Al2Sc2InN5 (space group Imm2) was studied in PET-OMAD-S (machine-learned potential), where its energy of formation equals -1.24 eV/atom.
Cu3Rb2KAsP (space group R3m) was studied in HISS, where its volume equals 26.5 Å³/atom.
Within PET-MAD-S 1.6+D3(BJ) (machine-learned potential), zinc aluminum selenide (space group I-42m) (under biaxial strain of -1% in the (110) plane) is found to have an energy relative to the unstrained cell of 1.601 meV/atom and a mean in-plane stress, positive in tension of -1.141 GPa.
Within PET-OMat-S (machine-learned potential), CdMg2P2 (space group P3m1) is found to have a volume of 20.2 Å³/atom.
Zn2AgZr (space group F-43m) was studied in HISS, where its computed band gap equals 0.00 eV.
Within GFN1-xTB (tight binding), Ga5P4Sb (space group Imm2) (+1% biaxial strain in the (100) plane) is found to have a volume of 23.9 Å³/atom.
ZB gallium monoarsenide (+2.25% [110]/[001] shear strain) was studied in PET-OMat-S (machine-learned potential), where its energy relative to the unstrained cell equals 1.932 meV/atom and its shear stress equals 1.121 GPa.
Within r²SCAN, AuPdCa2 (space group Fm-3m) (under biaxial strain of +1% in the (110) plane) is found to have a lowest optical phonon at the zone centre (negative if imaginary) of 47.94 cm⁻¹.
aluminium antimonate (space group P21/c) was studied in GGA-PBEsol, where its lowest optical phonon at the zone centre (negative if imaginary) equals 140.7 cm⁻¹, its mean electronic relative permittivity equals 4.076 and its long-wavelength refractive index (mean over directions) equals 2.019.
Mg4GeSe3S2 (space group Cm) was studied in EV93, where its mean electronic relative permittivity equals 10.57 and its long-wavelength refractive index (mean over directions) equals 3.251.
Within GGA-PBEsol, hcp iridium is found to have a volume of 14.1 Å³/atom. In the lab, Ir (Fm-3m) shows a volume of 14.15 Å³/atom (diffraction).
SnAg5 (space group R32) was studied in mBEEF, where its density of states within about 0.2 eV of the Fermi level equals 0.272 states/eV per atom.
Within DSH, Rb2SeI4 (space group I4/mmm) is found to have a computed band gap of 3.47 eV.
SbP3S2Se4 (space group Cm) was studied in rVV10 (remark: doubtful: the gap is so narrow that the bands may be inverted), where its hole mass (harmonic mean over directions) equals 0.486 m_e.
InTi3 (space group Pm-3m) was studied in revTPSS, where its density of states within about 0.2 eV of the Fermi level equals 1.015 states/eV per atom.
Ag3AuNi2 (space group P4/mmm) was studied in HSE06 (remark: doubtful), where its energy of formation equals 0.07 eV/atom.